Simulation summary

[DFT (PBEsol)] orthorhombic Bi2S2Se in Immm: V/N = 29.5 A^3/atom
[r2SCAN meta-GGA] tetragonal GaPt2LaGe in I4mm: V/N = 19.6 A^3/atom
[r²SCAN+rVV10] Ir (iridium): V/N = 14.2 A^3/atom [experiment: volume = 14.15 Å³/atom (diffraction)]
[SOGGA] tetragonal GaCuCl4 in I-4: V/N = 24.7 A^3/atom [experiment: GaCuCl4 (P-42c): volume = 24.90 Å³/atom (288 K, diffraction)]
[r2SCAN meta-GGA] rhombohedral K2FBr in R-3m: V/N = 26.3 A^3/atom
[AM05] L21 AlCo2Mn: V/N = 11.1 A^3/atom
[HSE06 hybrid DFT] cubic PdFe4Zr in F-43m: V/N = 14.5 A^3/atom
[PET-MAD-S 1.6 (machine-learned potential)] cubic HfCdF6 in Fm-3m: V/N = 18.7 A^3/atom
[AM05] wolframite-type gallium niobate: V/N = 10.8 A^3/atom [experiment: GaNbO4 (C2): volume = 12.59 Å³/atom (diffraction)]
[DFT (PBEsol)] LiNbO3-type ZnSnO3 in R3c, +3% uniaxial strain along [1-100]: V/N = 11.4 A^3/atom
[PET-MAD-S 1.6 (machine-learned potential)] orthorhombic GeSn5C2 in Pmm2: V/N = 23.8 A^3/atom
[PBEsol+D3] trigonal Zn2AgAu2La in P-3m1: V/N = 18.9 A^3/atom